Relaxed structures from a DFT study of Pd on Ta's site in LiTaO3 (R3c)

They can include metastable forms and reference structures, such as a clean host or a free molecule. Learned potentials proposed many of the starting structures, and made any amorphous part.

A periodic cell (Li38O114PdTa37, charge -4, atomic moments summing to 1 μB), relaxed in r2SCAN:
190
Lattice="7.706 10.3812 4.6005 12.8434 -1.483 -4.6005 -5.1374 11.8642 -4.6005" pbc="T T T"
Li 7.724 10.354 -8.904
O 8.533 8.832 -7.734
O 6.042 10.493 -7.618
O 8.644 11.775 -7.624
Li 5.293 8.923 -6.802
Li 10.169 9.024 -6.798
Li 7.661 13.201 -6.799
Ta 10.265 5.942 -6.188
Ta 2.584 10.383 -6.188
Pd 7.703 10.375 -6.172
Ta 10.265 14.817 -6.186
O 12.205 3.004 -5.227
O 9.266 4.606 -5.222
O 6.768 5.72 -5.224
O 11.918 5.709 -5.229
O 4.406 7.416 -5.184
O 9.644 7.439 -5.194
O 11.93 9.007 -5.185
O 1.558 9.075 -5.227
O -0.931 10.178 -5.226
O 4.193 10.173 -5.193
O 9.572 10.18 -5.151
O 1.931 11.923 -5.228
O 12.21 11.896 -5.224
O 4.139 13.54 -5.225
O 9.276 13.533 -5.193
O 11.925 14.617 -5.227
O 6.792 14.779 -5.175
O 9.651 16.368 -5.228
O 11.848 17.966 -5.227
O 6.609 8.847 -5.143
O 6.86 12.203 -5.143
Li 7.723 7.411 -4.601
Li -0.001 11.858 -4.553
Li 5.102 11.855 -4.604
Li 10.253 11.873 -4.602
Li 12.838 16.317 -4.553
Li 10.281 2.966 -4.546
Li 2.554 7.445 -4.529
Li 12.832 7.387 -4.534
Li 7.747 16.34 -4.524
Ta 10.289 -0.018 -3.859
Ta 12.874 4.448 -3.897
Ta 7.707 4.45 -3.881
Ta -0.021 8.874 -3.895
Ta 5.226 8.889 -3.917
Ta 10.242 8.976 -3.916
Ta 7.643 13.302 -3.913
Ta 12.841 13.344 -3.885
Ta -2.586 13.351 -3.866
Ta 2.57 13.35 -3.888
Ta 10.265 17.83 -3.894
Ta 15.438 17.782 -3.886
O 8.599 -0.183 -2.927
O 5.809 1.539 -2.927
O 10.915 1.554 -2.914
O 3.583 3.12 -2.932
O 8.704 3.143 -2.922
O 13.851 3.117 -2.921
O 6.053 4.254 -2.932
O 11.199 4.251 -2.944
O 3.208 5.949 -2.89
O 8.344 5.987 -2.924
O 13.515 5.966 -2.921
O 11.33 7.547 -2.916
O 0.98 7.564 -2.92
O -1.654 8.69 -2.916
O 3.44 8.663 -2.912
O 8.617 8.686 -2.902
O 13.795 8.703 -2.897
O 0.649 10.426 -2.939
O 5.78 10.447 -2.9
O 16.057 10.441 -2.928
O -1.545 12.026 -2.91
O 3.586 12.034 -2.929
O 8.718 12.021 -2.908
O 13.843 12.018 -2.932
O 0.938 13.144 -2.923
O 11.195 13.137 -2.925
O 16.318 13.162 -2.919
O -1.89 14.9 -2.929
O 3.228 14.879 -2.935
O 13.479 14.865 -2.926
O 8.359 14.964 -2.91
O 0.994 16.443 -2.931
O 16.421 16.407 -2.937
O 6.117 16.508 -2.886
O 11.274 16.481 -2.939
O 3.48 17.578 -2.941
O 8.63 17.632 -2.919
O 13.766 17.58 -2.902
O 10.933 19.342 -2.923
O 6.088 7.544 -2.811
O 10.974 10.403 -2.821
O 6.064 13.227 -2.777
Li 7.728 1.5 -2.263
Li 0.007 5.924 -2.256
Li 10.28 5.949 -2.29
Li 15.419 5.94 -2.253
Li 2.584 10.373 -2.289
Li 7.707 10.386 -2.319
Li -0.002 14.809 -2.262
Li 10.265 14.834 -2.288
Li 15.392 14.834 -2.257
Li 7.697 19.286 -2.256
Li 5.123 5.914 -2.237
Li 12.867 10.38 -2.238
Li 5.128 14.867 -2.227
Ta 0.021 2.957 -1.573
Ta 5.142 2.961 -1.583
Ta 10.325 2.984 -1.573
Ta 7.691 7.42 -1.584
Ta 12.803 7.422 -1.612
Ta 17.985 7.434 -1.572
Ta 2.594 7.455 -1.609
Ta -0.008 11.826 -1.579
Ta 5.155 11.885 -1.586
Ta 10.27 11.852 -1.593
Ta 15.419 11.871 -1.577
Ta 2.562 16.305 -1.588
Ta 7.732 16.278 -1.605
Ta 12.824 16.35 -1.584
Ta 5.119 20.744 -1.574
O 4.172 1.633 -0.652
O 1.694 2.782 -0.674
O 17.304 8.973 -0.67
O 1.888 17.812 -0.67
O 4.14 19.351 -0.723
O 1.949 0.048 -0.641
O 6.796 2.775 -0.626
O 4.499 4.503 -0.632
O 9.617 4.525 -0.643
O 1.555 6.09 -0.631
O 6.722 6.078 -0.591
O 11.853 6.086 -0.607
O 4.211 7.201 -0.604
O 9.355 7.221 -0.62
O 14.501 7.204 -0.632
O 1.909 8.943 -0.602
O 7.057 8.947 -0.603
O 12.212 8.949 -0.61
O 4.138 10.543 -0.617
O 9.273 10.539 -0.606
O 14.403 10.546 -0.63
O 19.542 10.558 -0.63
O 1.669 11.66 -0.634
O 6.789 11.661 -0.6
O 11.922 11.683 -0.595
O 17.054 11.69 -0.649
O 4.465 13.384 -0.58
O 9.623 13.396 -0.621
O 14.752 13.4 -0.624
O 1.57 14.971 -0.628
O 6.701 15.007 -0.6
O 11.829 14.979 -0.637
O 4.218 16.094 -0.633
O 9.36 16.131 -0.595
O 7.069 17.865 -0.631
O 1.641 20.53 -0.642
Li 7.722 4.449 0.034
Li 2.584 4.461 0.023
Li 5.13 8.899 0.038
Li 10.283 8.896 0.039
Li 15.399 8.911 0.021
Li 2.559 13.339 0.045
Li 7.708 13.357 0.04
Li 12.839 13.363 0.034
Li 5.145 17.765 0.008
Ta 5.144 5.931 0.727
Ta 10.271 5.938 0.707
Ta 2.579 10.386 0.708
Ta 7.707 10.382 0.722
Ta 12.836 10.393 0.724
Ta 5.134 14.821 0.73
Ta 10.281 14.827 0.707
O 10.927 7.482 1.645
O 3.495 5.736 1.679
O 5.787 7.463 1.672
O 3.582 9.053 1.658
O 8.704 9.053 1.675
O 13.838 9.063 1.677
O 6.057 10.185 1.679
O 11.194 10.177 1.671
O 8.362 11.909 1.679
O 6.14 13.5 1.676
O 8.62 14.617 1.657
O 5.794 16.346 1.683
Li 7.706 7.396 2.345
Li 5.13 11.872 2.359
Li 10.289 11.862 2.354

A periodic cell (Li38O114PdTa37, charge -4, atomic moments summing to 1 μB), relaxed in r2SCAN with forces of up to 0.12 eV/Å left:
190
Lattice="7.706 10.3812 4.6005 12.8434 -1.483 -4.6005 -5.1374 11.8642 -4.6005" pbc="T T T"
Li 7.721 10.352 -8.961
O 8.565 8.821 -7.736
O 6.028 10.466 -7.637
O 8.634 11.791 -7.624
Li 5.253 8.925 -6.797
Li 10.195 8.987 -6.788
Li 7.683 13.235 -6.787
Pd 7.711 10.367 -6.254
Ta 10.27 5.933 -6.181
Ta 2.574 10.387 -6.181
Ta 10.274 14.826 -6.179
O 12.207 3.006 -5.213
O 9.269 4.607 -5.206
O 6.777 5.726 -5.21
O 11.921 5.712 -5.218
O 4.435 7.436 -5.183
O 9.648 7.446 -5.198
O 11.9 9.021 -5.188
O 1.558 9.073 -5.218
O -0.931 10.182 -5.209
O 4.192 10.167 -5.193
O 1.928 11.922 -5.212
O 12.206 11.901 -5.21
O 4.138 13.531 -5.211
O 9.27 13.535 -5.197
O 11.925 14.62 -5.211
O 6.795 14.738 -5.177
O 9.649 16.37 -5.218
O 11.849 17.967 -5.212
O 6.667 8.929 -5.039
O 9.487 10.204 -5.045
O 6.881 12.109 -5.019
Li 7.742 7.412 -4.594
Li 5.077 11.848 -4.579
Li 10.257 11.899 -4.592
Li 12.841 16.319 -4.551
Li 10.283 2.967 -4.548
Li 2.556 7.438 -4.524
Li 12.84 7.391 -4.529
Li -0.002 11.861 -4.549
Li 7.739 16.34 -4.518
Ta 10.285 -0.02 -3.852
Ta 12.866 4.446 -3.886
Ta 7.711 4.458 -3.86
Ta -0.019 8.883 -3.885
Ta 5.193 8.885 -3.891
Ta 10.266 8.955 -3.893
Ta 2.575 13.346 -3.866
Ta 7.659 13.33 -3.887
Ta 12.836 13.344 -3.864
Ta -2.588 13.356 -3.858
Ta 10.271 17.824 -3.884
Ta 15.445 17.779 -3.88
Li 7.7 10.397 -3.639
O 8.597 -0.181 -2.914
O 5.807 1.54 -2.917
O 10.924 1.536 -2.883
O 3.584 3.123 -2.922
O 8.711 3.135 -2.911
O 13.848 3.117 -2.909
O 11.199 4.248 -2.928
O 6.056 4.252 -2.92
O 3.21 5.957 -2.887
O 8.337 5.983 -2.902
O 13.517 5.964 -2.911
O 11.328 7.537 -2.901
O 0.979 7.566 -2.91
O -1.65 8.692 -2.902
O 3.432 8.672 -2.898
O 8.617 8.667 -2.907
O 13.791 8.7 -2.893
O 0.649 10.429 -2.922
O 16.056 10.441 -2.916
O 5.764 10.459 -2.902
O -1.559 12.029 -2.886
O 3.588 12.045 -2.911
O 8.738 12.029 -2.914
O 13.845 12.02 -2.919
O 0.928 13.143 -2.913
O 11.204 13.132 -2.906
O 16.318 13.16 -2.909
O -1.888 14.901 -2.916
O 3.226 14.88 -2.925
O 13.486 14.875 -2.914
O 8.368 14.974 -2.895
O 0.996 16.445 -2.922
O 16.425 16.402 -2.927
O 6.123 16.505 -2.882
O 11.28 16.483 -2.924
O 3.482 17.578 -2.931
O 8.635 17.637 -2.907
O 13.779 17.593 -2.874
O 10.933 19.34 -2.911
O 6.076 7.551 -2.789
O 10.977 10.387 -2.793
O 6.081 13.238 -2.74
Li 7.72 1.498 -2.25
Li 0.001 5.92 -2.251
Li 10.271 5.946 -2.265
Li 2.588 10.385 -2.264
Li 10.271 14.828 -2.264
Li 7.702 19.292 -2.253
Li 5.127 5.913 -2.222
Li 15.427 5.936 -2.249
Li 12.87 10.383 -2.223
Li 0.001 14.817 -2.249
Li 15.4 14.828 -2.245
Li 5.125 14.866 -2.21
Ta 0.025 2.951 -1.563
Ta 5.146 2.961 -1.57
Ta 10.313 2.977 -1.568
Ta 2.584 7.449 -1.593
Ta 12.816 7.416 -1.597
Ta 17.99 7.441 -1.562
Ta 7.683 7.464 -1.566
Ta -0.006 11.839 -1.573
Ta 10.243 11.824 -1.574
Ta 5.199 11.877 -1.566
Ta 15.42 11.875 -1.565
Ta 2.56 16.304 -1.576
Ta 7.731 16.29 -1.59
Ta 12.837 16.345 -1.578
Ta 5.112 20.743 -1.563
O 1.699 2.791 -0.66
O 17.292 8.974 -0.661
O 1.889 17.812 -0.657
O 4.146 19.342 -0.713
O 1.946 0.05 -0.626
O 4.171 1.633 -0.638
O 6.798 2.773 -0.616
O 4.499 4.503 -0.624
O 9.627 4.516 -0.627
O 1.558 6.089 -0.618
O 6.72 6.085 -0.585
O 11.854 6.085 -0.598
O 4.205 7.204 -0.592
O 9.351 7.22 -0.609
O 14.503 7.206 -0.621
O 1.909 8.946 -0.594
O 12.216 8.943 -0.598
O 4.138 10.55 -0.606
O 14.405 10.547 -0.62
O 19.544 10.557 -0.615
O 1.66 11.662 -0.62
O 11.922 11.679 -0.587
O 17.057 11.691 -0.635
O 4.47 13.386 -0.57
O 9.63 13.394 -0.612
O 14.756 13.402 -0.614
O 1.568 14.972 -0.618
O 6.707 15.015 -0.583
O 11.836 14.989 -0.622
O 4.218 16.095 -0.623
O 9.363 16.133 -0.587
O 7.068 17.867 -0.62
O 1.644 20.532 -0.624
O 7.036 8.919 -0.525
O 9.311 10.537 -0.528
O 6.776 11.696 -0.519
Li 2.588 4.462 0.039
Li 7.72 4.454 0.038
Li 15.398 8.911 0.036
Li 12.839 13.359 0.04
Li 5.136 17.76 0.027
Li 5.119 8.901 0.063
Li 10.289 8.887 0.063
Li 2.565 13.34 0.051
Li 7.717 13.368 0.066
Ta 5.157 5.936 0.73
Ta 10.269 5.94 0.717
Ta 2.585 10.388 0.717
Ta 7.708 10.382 0.715
Ta 12.83 10.4 0.727
Ta 5.132 14.813 0.734
Ta 10.282 14.826 0.716
O 3.498 5.732 1.685
O 5.781 7.459 1.694
O 10.931 7.48 1.656
O 3.582 9.053 1.669
O 8.706 9.058 1.704
O 13.842 9.066 1.683
O 6.063 10.182 1.71
O 11.203 10.173 1.694
O 8.36 11.909 1.709
O 6.141 13.51 1.698
O 8.624 14.62 1.669
O 5.79 16.347 1.691
Li 7.708 7.403 2.344
Li 5.136 11.87 2.357
Li 10.286 11.861 2.353

A periodic cell (Li16O48PdTa15, charge -5), relaxed in r2SCAN with forces of up to 0.11 eV/Å left:
80
Lattice="5.1374 -8.8982 0 -5.1374 -8.8982 0 -5.1374 -2.9661 -9.201" pbc="T T T"
Li -5.145 -11.791 -9.183
Li -7.642 -7.432 -9.178
Li -2.624 -7.445 -9.17
Li -0.002 -11.857 -8.91
Ta -5.137 -14.827 -8.49
Ta -7.73 -10.367 -8.498
Ta -2.567 -10.396 -8.489
Ta -5.109 -5.904 -8.492
O -4.234 -19.268 -7.704
O -1.726 -11.814 -7.712
O -4.325 -4.478 -7.667
O -4.151 -16.158 -7.49
O -6.774 -15.014 -7.479
O -1.636 -15.028 -7.472
O -4.478 -13.309 -7.487
O -6.721 -11.688 -7.464
O -4.252 -10.574 -7.523
O -1.923 -8.859 -7.472
O -7.031 -8.821 -7.53
O -4.124 -7.289 -7.523
Li -5.135 -8.892 -6.904
Li -2.406 -13.31 -6.782
Li -0.05 -9.03 -6.776
Li -2.68 -4.313 -6.745
Ta -2.585 -16.292 -6.201
Ta -5.143 -11.892 -6.194
Pd -0.006 -11.837 -6.239
Ta -2.547 -7.395 -6.187
O -3.561 -17.649 -5.221
O -3.287 -14.82 -5.2
O -6.079 -13.224 -5.196
O -3.493 -12.052 -5.202
O -5.762 -10.335 -5.199
O -3.572 -8.715 -5.194
O -6.076 -7.63 -5.197
O -0.914 -7.564 -5.202
O -3.225 -5.888 -5.21
O -1.079 -13.415 -5.078
O -3.26 -3.135 -5.063
O -0.809 -10.194 -5.033
Li -2.559 -19.243 -4.598
Li -2.615 -10.383 -4.574
Li -5.104 -5.95 -4.589
Li -0.006 -5.934 -4.451
Ta -2.527 -13.353 -3.916
Ta -5.14 -8.895 -3.871
Ta -0.008 -8.934 -3.913
Ta -2.578 -4.401 -3.883
Li 0.001 -11.857 -3.693
O -1.645 -18.019 -2.911
O -4.276 -13.551 -2.932
O 0.868 -13.543 -2.939
O -1.911 -11.784 -2.927
O 1.036 -10.274 -2.94
O -4.122 -10.204 -2.912
O -4.512 -7.359 -2.916
O 0.677 -7.345 -2.912
O -1.551 -5.839 -2.937
O -1.63 -14.681 -2.789
O -1.622 -9.043 -2.785
O -1.863 -2.976 -2.774
Li -2.541 -7.358 -2.203
Li 2.515 -7.409 -2.197
Li 0.05 -2.995 -2.196
Ta -0.027 -14.786 -1.576
Ta -2.511 -10.371 -1.585
Ta 2.542 -10.412 -1.574
Ta 0 -5.921 -1.641
O -3.548 -11.743 -0.68
O 1.86 -8.85 -0.689
O -3.449 -6.078 -0.711
O -0.992 -16.152 -0.616
O -3.222 -8.86 -0.607
O -1.002 -7.252 -0.641
O 1.644 -6.143 -0.639
O -0.644 -4.406 -0.626
O -0.929 -1.675 -0.608
O -0.677 -13.327 -0.518
O 1.605 -11.711 -0.517
O -0.928 -10.549 -0.517

A periodic cell (Li38O114PdTa37, charge -5), relaxed in r2SCAN:
190
Lattice="7.706 10.3812 4.6005 12.8434 -1.483 -4.6005 -5.1374 11.8642 -4.6005" pbc="T T T"
Li 7.704 10.384 -8.834
O 8.478 8.865 -7.666
O 6.013 10.476 -7.66
O 8.636 11.804 -7.663
Li 5.332 8.942 -6.788
Li 10.149 9.035 -6.786
Li 7.651 13.169 -6.789
Ta 10.266 5.945 -6.186
Ta 2.586 10.383 -6.185
Ta 10.268 14.817 -6.186
Pd 7.714 10.388 -6.11
O 12.199 3.007 -5.222
O 9.266 4.609 -5.218
O 6.763 5.717 -5.219
O 11.917 5.71 -5.223
O 4.379 7.403 -5.169
O 9.646 7.442 -5.187
O 11.95 8.989 -5.171
O 1.556 9.073 -5.223
O -0.927 10.18 -5.221
O 4.19 10.173 -5.186
O 1.929 11.919 -5.22
O 12.218 11.897 -5.221
O 4.139 13.532 -5.22
O 9.283 13.53 -5.188
O 11.926 14.617 -5.219
O 6.793 14.756 -5.172
O 9.649 16.364 -5.223
O 11.849 17.96 -5.221
O 6.578 8.795 -5.143
O 9.649 10.202 -5.14
O 6.885 12.156 -5.135
Li 7.738 7.415 -4.609
Li 5.114 11.844 -4.6
Li 10.268 11.896 -4.616
Li 10.279 2.967 -4.544
Li 2.539 7.439 -4.517
Li 12.838 7.379 -4.518
Li 0.001 11.86 -4.544
Li 7.743 16.329 -4.519
Li 12.842 16.316 -4.543
Ta 10.279 -0.016 -3.864
Ta 12.876 4.444 -3.892
Ta 7.704 4.452 -3.88
Ta -0.022 8.874 -3.891
Ta 5.215 8.876 -3.915
Ta 10.255 8.976 -3.915
Ta 7.65 13.291 -3.915
Ta 12.844 13.345 -3.881
Ta -2.581 13.354 -3.865
Ta 2.572 13.35 -3.881
Ta 10.267 17.829 -3.891
Ta 15.427 17.807 -3.866
O 8.587 -0.181 -2.923
O 5.814 1.538 -2.919
O 10.916 1.551 -2.896
O 3.584 3.119 -2.925
O 8.701 3.141 -2.917
O 13.851 3.115 -2.914
O 6.052 4.255 -2.927
O 11.198 4.253 -2.935
O 3.201 5.943 -2.878
O 8.342 5.984 -2.917
O 13.519 5.96 -2.91
O 11.342 7.534 -2.9
O 0.97 7.56 -2.911
O -1.659 8.696 -2.914
O 3.421 8.659 -2.9
O 8.611 8.681 -2.893
O 13.804 8.699 -2.876
O 0.654 10.424 -2.936
O 5.781 10.446 -2.89
O 16.056 10.443 -2.926
O -1.546 12.017 -2.896
O 3.583 12.032 -2.919
O 8.725 12.016 -2.891
O 13.84 12.012 -2.929
O 0.94 13.14 -2.917
O 11.197 13.129 -2.919
O 16.312 13.166 -2.918
O -1.88 14.902 -2.923
O 3.228 14.878 -2.927
O 13.479 14.862 -2.916
O 8.357 14.956 -2.9
O 0.994 16.442 -2.92
O 16.416 16.423 -2.923
O 6.114 16.502 -2.878
O 11.269 16.469 -2.934
O 3.48 17.581 -2.927
O 8.631 17.626 -2.91
O 13.752 17.576 -2.896
O 10.93 19.336 -2.914
O 6.072 7.538 -2.787
O 10.987 10.386 -2.784
O 6.062 13.221 -2.784
Li 7.727 1.498 -2.253
Li 0.001 5.92 -2.251
Li 10.277 5.948 -2.279
Li 2.583 10.373 -2.278
Li 7.706 10.381 -2.334
Li 0.004 14.805 -2.252
Li 10.262 14.823 -2.277
Li 15.389 14.84 -2.252
Li 5.116 5.909 -2.225
Li 15.423 5.939 -2.249
Li 12.875 10.374 -2.225
Li 5.128 14.86 -2.224
Li 7.696 19.285 -2.25
Ta 0.025 2.959 -1.568
Ta 5.142 2.96 -1.579
Ta 10.326 2.974 -1.576
Ta 7.685 7.432 -1.591
Ta 12.801 7.419 -1.606
Ta 17.978 7.44 -1.568
Ta 2.594 7.453 -1.605
Ta -0.018 11.819 -1.577
Ta 10.273 11.836 -1.591
Ta 5.164 11.877 -1.591
Ta 15.417 11.872 -1.58
Ta 2.562 16.314 -1.579
Ta 7.728 16.276 -1.607
Ta 12.814 16.354 -1.577
Ta 5.118 20.747 -1.566
O 4.175 1.631 -0.652
O 1.699 2.796 -0.68
O 17.28 8.972 -0.68
O 17.051 11.696 -0.653
O 1.893 17.815 -0.654
O 4.142 19.372 -0.685
O 1.953 0.05 -0.635
O 6.798 2.774 -0.618
O 4.5 4.502 -0.627
O 9.621 4.519 -0.63
O 1.551 6.086 -0.621
O 6.724 6.074 -0.581
O 11.858 6.08 -0.588
O 4.209 7.199 -0.596
O 9.349 7.215 -0.609
O 14.505 7.198 -0.619
O 1.905 8.938 -0.588
O 7.055 8.948 -0.589
O 12.213 8.944 -0.596
O 4.143 10.543 -0.606
O 9.274 10.533 -0.589
O 14.402 10.546 -0.626
O 19.533 10.565 -0.633
O 1.67 11.652 -0.628
O 6.792 11.662 -0.589
O 11.928 11.686 -0.581
O 4.467 13.385 -0.58
O 9.628 13.387 -0.608
O 14.75 13.399 -0.618
O 1.573 14.972 -0.619
O 6.699 15.005 -0.595
O 11.825 14.973 -0.628
O 4.217 16.098 -0.626
O 9.355 16.127 -0.586
O 7.065 17.863 -0.623
O 1.636 20.531 -0.634
Li 7.724 4.448 0.04
Li 2.589 4.463 0.026
Li 5.129 8.898 0.048
Li 10.281 8.89 0.046
Li 15.391 8.91 0.026
Li 2.559 13.332 0.04
Li 7.711 13.357 0.047
Li 12.837 13.363 0.04
Li 5.141 17.77 0.026
Ta 5.153 5.933 0.729
Ta 10.27 5.937 0.706
Ta 2.579 10.386 0.707
Ta 7.707 10.382 0.727
Ta 12.836 10.394 0.729
Ta 5.132 14.817 0.728
Ta 10.277 14.821 0.707
O 3.498 5.735 1.685
O 5.789 7.461 1.679
O 10.923 7.48 1.657
O 3.586 9.046 1.659
O 8.702 9.051 1.688
O 13.836 9.061 1.684
O 6.057 10.184 1.687
O 11.194 10.181 1.679
O 8.362 11.908 1.689
O 6.136 13.501 1.68
O 8.611 14.617 1.659
O 5.786 16.349 1.685
Li 7.703 7.4 2.36
Li 5.128 11.874 2.362
Li 10.288 11.868 2.361

A periodic cell (Li38O114PdTa37, charge -5), relaxed in r2SCAN:
190
Lattice="7.706 10.3812 4.6005 12.8434 -1.483 -4.6005 -5.1374 11.8642 -4.6005" pbc="T T T"
Li 7.707 10.383 -8.902
O 8.503 8.861 -7.675
O 5.996 10.456 -7.667
O 8.629 11.829 -7.674
Li 5.296 8.937 -6.772
Li 10.162 9.016 -6.767
Li 7.674 13.209 -6.786
Ta 10.27 5.934 -6.182
Ta 2.575 10.387 -6.18
Pd 7.712 10.388 -6.201
Ta 10.279 14.826 -6.181
O 12.2 3.006 -5.208
O 9.265 4.61 -5.202
O 6.766 5.716 -5.204
O 11.918 5.709 -5.211
O 4.399 7.417 -5.167
O 9.653 7.445 -5.189
O 11.928 8.998 -5.168
O 1.554 9.072 -5.212
O -0.926 10.18 -5.208
O 4.19 10.165 -5.188
O 1.93 11.919 -5.204
O 12.218 11.898 -5.206
O 4.139 13.529 -5.206
O 9.276 13.533 -5.193
O 11.927 14.616 -5.203
O 6.797 14.726 -5.171
O 9.65 16.365 -5.211
O 11.849 17.961 -5.207
O 6.632 8.843 -5.044
O 9.58 10.222 -5.046
O 6.901 12.074 -5.027
Li 7.749 7.389 -4.593
Li 5.086 11.843 -4.585
Li 10.28 11.915 -4.594
Li 10.282 2.968 -4.542
Li 2.542 7.437 -4.509
Li 12.841 7.382 -4.51
Li 0.001 11.857 -4.541
Li 7.74 16.327 -4.511
Li 12.841 16.318 -4.54
Ta 10.275 -0.018 -3.857
Ta 12.874 4.441 -3.881
Ta 7.705 4.457 -3.86
Ta -0.022 8.878 -3.88
Ta 5.186 8.874 -3.892
Ta 10.271 8.95 -3.894
Ta 2.578 13.348 -3.861
Ta 7.665 13.317 -3.895
Ta 12.841 13.341 -3.86
Ta -2.578 13.36 -3.857
Ta 10.271 17.827 -3.881
Ta 15.432 17.803 -3.858
Li 7.704 10.388 -3.638
O 8.586 -0.176 -2.908
O 5.816 1.539 -2.909
O 10.925 1.535 -2.868
O 3.585 3.117 -2.917
O 8.706 3.134 -2.905
O 13.853 3.114 -2.905
O 11.198 4.246 -2.921
O 6.05 4.252 -2.917
O 3.199 5.943 -2.871
O 8.33 5.982 -2.903
O 13.524 5.955 -2.899
O 11.349 7.52 -2.892
O 0.965 7.559 -2.9
O -1.659 8.692 -2.904
O 3.405 8.66 -2.893
O 8.607 8.666 -2.907
O 13.806 8.696 -2.87
O 0.651 10.427 -2.922
O 16.059 10.443 -2.916
O 5.769 10.457 -2.901
O -1.561 12.019 -2.869
O 3.59 12.044 -2.906
O 8.745 12.021 -2.908
O 13.845 12.01 -2.919
O 0.934 13.141 -2.905
O 11.207 13.12 -2.904
O 16.312 13.165 -2.907
O -1.873 14.901 -2.908
O 3.228 14.881 -2.917
O 13.485 14.867 -2.905
O 8.367 14.967 -2.89
O 0.995 16.441 -2.909
O 16.413 16.418 -2.909
O 6.118 16.504 -2.873
O 11.276 16.47 -2.921
O 3.479 17.582 -2.919
O 8.634 17.632 -2.898
O 13.762 17.589 -2.869
O 10.929 19.337 -2.903
O 6.056 7.548 -2.755
O 10.985 10.367 -2.754
O 6.083 13.23 -2.75
Li 10.266 5.947 -2.263
Li 2.59 10.384 -2.262
Li 10.269 14.813 -2.261
Li 7.722 1.496 -2.239
Li -0.002 5.914 -2.245
Li 5.118 5.906 -2.21
Li 15.431 5.938 -2.244
Li 12.877 10.376 -2.211
Li 0.007 14.81 -2.238
Li 15.394 14.835 -2.239
Li 5.127 14.861 -2.208
Li 7.695 19.292 -2.243
Ta 0.03 2.953 -1.556
Ta 5.146 2.96 -1.566
Ta 10.317 2.969 -1.572
Ta 2.584 7.446 -1.587
Ta 12.813 7.414 -1.59
Ta 17.982 7.447 -1.556
Ta 7.672 7.475 -1.572
Ta -0.016 11.827 -1.572
Ta 10.245 11.804 -1.572
Ta 5.21 11.869 -1.573
Ta 15.417 11.875 -1.566
Ta 2.562 16.311 -1.566
Ta 7.728 16.287 -1.59
Ta 12.822 16.348 -1.573
Ta 5.112 20.746 -1.555
O 1.707 2.805 -0.67
O 17.27 8.973 -0.67
O 4.146 19.362 -0.675
O 1.954 0.051 -0.62
O 4.177 1.628 -0.641
O 6.799 2.774 -0.609
O 4.5 4.501 -0.618
O 9.629 4.514 -0.617
O 1.548 6.079 -0.613
O 6.723 6.078 -0.573
O 11.861 6.079 -0.579
O 4.201 7.198 -0.583
O 9.348 7.216 -0.605
O 14.512 7.197 -0.612
O 1.905 8.935 -0.577
O 12.218 8.938 -0.584
O 4.145 10.545 -0.602
O 14.404 10.546 -0.618
O 19.533 10.563 -0.617
O 1.665 11.649 -0.615
O 11.926 11.682 -0.574
O 17.054 11.699 -0.641
O 4.471 13.384 -0.571
O 9.628 13.384 -0.604
O 14.75 13.398 -0.608
O 1.574 14.972 -0.61
O 6.703 15.012 -0.582
O 11.826 14.979 -0.616
O 4.217 16.099 -0.618
O 9.355 16.129 -0.576
O 1.891 17.816 -0.642
O 7.062 17.868 -0.614
O 1.639 20.53 -0.618
O 7.035 8.92 -0.512
O 9.31 10.528 -0.514
O 6.78 11.695 -0.512
Li 2.594 4.465 0.038
Li 7.724 4.453 0.046
Li 15.388 8.912 0.038
Li 2.565 13.331 0.046
Li 12.834 13.359 0.046
Li 5.141 17.765 0.038
Li 5.116 8.898 0.074
Li 10.29 8.879 0.074
Li 7.719 13.369 0.074
Ta 5.165 5.934 0.734
Ta 10.265 5.939 0.716
Ta 2.586 10.39 0.716
Ta 7.709 10.382 0.723
Ta 12.831 10.403 0.734
Ta 5.129 14.806 0.734
Ta 10.278 14.815 0.716
O 3.5 5.731 1.692
O 5.784 7.455 1.7
O 10.922 7.482 1.664
O 3.59 9.047 1.666
O 8.703 9.055 1.719
O 13.839 9.063 1.69
O 6.064 10.182 1.72
O 11.204 10.177 1.699
O 8.359 11.904 1.721
O 6.136 13.509 1.7
O 8.612 14.613 1.666
O 5.784 16.348 1.693
Li 7.702 7.406 2.368
Li 5.136 11.872 2.37
Li 10.287 11.863 2.369
